{"compound": "MgCu2GeTe4", "space_group": "I-42m, no. 121", "method": "r²SCAN+rVV10", "theoretical least direct gap [eV]": 0.41}
{"compound": "CdCuAgSiS4", "space_group": "I-4, no. 82", "method": "HSE", "theoretical least direct gap [eV]": 2.15, "theoretical band gap with spin-orbit coupling [eV]": 2.13, "density [g/cm³]": 4.38, "energy above competing phases [meV/atom]": 13}
{"compound": "ferrielectric InCuP2S6", "method": "HSE", "theoretical least direct gap [eV]": 2.70, "theoretical band gap with spin-orbit coupling [eV]": 2.68}
{"compound": "Bi4CaO9", "space_group": "Cmc2_1, no. 36", "method": "HSE", "theoretical least direct gap [eV]": 1.17, "theoretical band gap with spin-orbit coupling [eV]": 1.10}
{"compound": "Tl2CO3", "space_group": "C2/m, no. 12", "method": "HSE", "theoretical least direct gap [eV]": 4.01, "theoretical band gap with spin-orbit coupling [eV]": 3.48}
{"compound": "BiRb3Se3", "space_group": "P2_13, no. 198", "method": "r²SCANh", "theoretical least direct gap [eV]": 2.99, "theoretical band gap with spin-orbit coupling [eV]": 2.66, "density [g/cm³]": 4.37, "energy above competing phases [meV/atom]": -74}
{"compound": "CdBa2Te3", "space_group": "Pnma, no. 62", "method": "r²SCANh", "theoretical least direct gap [eV]": 2.34, "theoretical band gap with spin-orbit coupling [eV]": 2.09, "density [g/cm³]": 5.58, "energy above competing phases [meV/atom]": 11}
{"compound": "stannite-type SnZnCu2S4", "method": "r²SCAN+rVV10", "theoretical least direct gap [eV]": 0.34}
{"compound": "UMg3N4", "space_group": "P2/c, no. 13", "method": "r²SCAN", "theoretical least direct gap [eV]": 1.46}
{"compound": "Ta3TeI4Br3", "space_group": "P3m1, no. 156", "system": "no spin", "method": "HSE06+D3", "theoretical least direct gap [eV]": 1.27, "density [g/cm³]": 7.63}
{"compound": "Al8GeO14", "space_group": "Pmc2_1, no. 26", "method": "HSE", "theoretical least direct gap [eV]": 3.87}
{"compound": "Hf2CN4", "space_group": "P-3m1, no. 164", "method": "HSE", "theoretical least direct gap [eV]": 3.90, "theoretical band gap with spin-orbit coupling [eV]": 3.55}
{"compound": "GaHgSbTe", "space_group": "Pmn2_1, no. 31", "method": "HSE", "theoretical least direct gap [eV]": 0.28, "theoretical band gap with spin-orbit coupling [eV]": 0.07}
{"compound": "ZnBa3ON2", "space_group": "P4/mmm, no. 123", "method": "HSE", "theoretical least direct gap [eV]": 1.29, "theoretical band gap with spin-orbit coupling [eV]": 1.20}
{"compound": "Cu2GeS3", "space_group": "Imm2, no. 44", "experiment": "Cu2GeS3 (Cc): band gap 1.65 eV (powder, 295 K, quantum-efficiency edge); Cu2GeS3 (β, cubic, F-43m): density 4.45 g/cm³ (experimental)", "method": "HSE", "theoretical least direct gap [eV]": 0.75, "theoretical band gap with spin-orbit coupling [eV]": 0.75, "density [g/cm³]": 4.39, "energy above competing phases [meV/atom]": 6}
{"compound": "BiSnO2Br", "space_group": "I4mm", "method": "HSE", "theoretical least direct gap [eV]": 2.51}